Simulation summary

According to SevenNet-0 (machine-learned potential), Mg3O2Se (P-3m1) has a cell volume per atom of 13.0 Å³/atom.

According to DFT (LDA), MnI2 (P-3m1) (at 4 GPa) (remark: not the ground state) has a cell volume per atom of 27.6 Å³/atom.

According to DFT (r2SCAN), In₃P₂As (#156) has a cell volume per atom of 26.5 Å³/atom.

In the lab, SnS (Fm-3m) shows a volume of 24.39 Å³/atom (diffraction). At the DFT (r2SCAN) level, rock salt SnS shows a cell volume per atom of 24.4 Å³/atom.

In experiments on MoS2 (R3m) at ambient pressure, the volume is 17.68 Å³/atom (diffraction). According to PET-OMat-S+D3(BJ) (machine-learned potential), 3R-MoS₂ (at 2 GPa) has a cell volume per atom of 16.7 Å³/atom.

According to DFT-PBE, Cr₄ZnSiC₂ (#187) has a cell volume per atom of 10.8 Å³/atom.

According to MACE-MPA-0 (machine-learned potential), SnSi₃Ge₄ (#38) has a cell volume per atom of 23.3 Å³/atom.

According to GFN1-xTB (tight binding), Sn4Ge7Si (P3m1) (+1.6% biaxial strain in the (0001) plane) has a cell volume per atom of 27.2 Å³/atom.

According to DFT (r2SCAN), LiAuSn2 (P-3m1) (-1.5% uniaxial strain along [0001]) has a cell volume per atom of 22.4 Å³/atom.

According to PET-OMat-S (machine-learned potential), Al₃PAs₂ (#156) has a cell volume per atom of 22.6 Å³/atom.

At the CHGNet 0.3.0 (machine-learned potential) level, VTa₂NbO₈ (#65) shows a cell volume per atom of 12.1 Å³/atom.

According to DFT-PBEsol, TaZr2P3 (I4/mmm) has a cell volume per atom of 17.1 Å³/atom.

According to PET-OMat-S (machine-learned potential), MoSnPt₂S₈ (#12) has a cell volume per atom of 22.1 Å³/atom.

At the DFT-PBEsol level, YScGa₂N₄ (#160) shows a cell volume per atom of 11.1 Å³/atom.

According to DFT-PBE, MgZn6Se7 (R3m) (+0.8% biaxial strain in the (0001) plane) has a cell volume per atom of 24.3 Å³/atom.

In the lab, ZnGeN2 (Pna21) shows a volume of 11.40 Å³/atom (diffraction). At the PET-OMat-S+D3(BJ) (machine-learned potential) level, ZnGeN₂ (#160) shows a cell volume per atom of 11.7 Å³/atom.

Experiment gives MnTe (P63/mmc) a volume of 25.08 Å³/atom (diffraction). According to DFT-PBE, NiAs-type MnTe (remark: not the ground state) has a cell volume per atom of 22.9 Å³/atom.

At the DFT-PBE level, Dy2VSe5 (Pbam) shows a cell volume per atom of 22.5 Å³/atom.

According to PBE+D3(BJ), Hf3ZrS8 (C2/m) (-0.8% uniaxial strain along [001]) has a cell volume per atom of 21.5 Å³/atom.

At the DFT (r2SCAN) level, Sn₃Si₄C₅Ge₂ (#8) (at 3 GPa) shows a cell volume per atom of 14.8 Å³/atom.

At the PET-OMat-S (machine-learned potential) level, K₂TaNbO₆ (#6) shows a cell volume per atom of 13.4 Å³/atom.

According to DFT-PBEsol, Ag₂GaAlO₄ (#164) has a cell volume per atom of 11.4 Å³/atom.

According to vdW-DF, Sn2SeS (Pmc21) has a cell volume per atom of 30.7 Å³/atom.

According to DFT-PBEsol, Cd2ZnTe3 (Cm) (Imm2 order) has a cell volume per atom of 31.9 Å³/atom.

According to DFT-PBEsol, La₂Mn₂O₃Se₂ (#139) (-1% uniaxial strain along [100]) has a cell volume per atom of 17.1 Å³/atom.

Experimentally, unstrained Si3N4 (P31c) has a volume of 10.49 Å³/atom (diffraction). According to PET-MAD-S 1.6 (machine-learned potential), alpha-Si3N4 (P31c) (+2.4% uniaxial strain along [11-20]) has a cell volume per atom of 10.6 Å³/atom.

At the RPBE level, Ba₂AlNbO₆ (#225) shows a cell volume per atom of 13.3 Å³/atom.

At the LAK level, MgZn2S2Se (P3m1) (+3% biaxial strain in the (0001) plane) shows a cell volume per atom of 23.2 Å³/atom.

According to AM05, YScAlN₃ (#156) has a cell volume per atom of 11.3 Å³/atom.

At the PET-OMAD-S (machine-learned potential) level, Mg₄ZrN₄ (#215) (+1.5% biaxial strain in the (001) plane) shows a cell volume per atom of 13.4 Å³/atom.

When Cr2N (P-31m) is measured, the volume is 9.97 Å³/atom (diffraction). According to DFT-PBEsol, beta-Cr2N (P-31m) has a cell volume per atom of 9.3 Å³/atom.

According to DFT-PBEsol, HgCd₃S₂Se₂ (#156) has a cell volume per atom of 26.7 Å³/atom.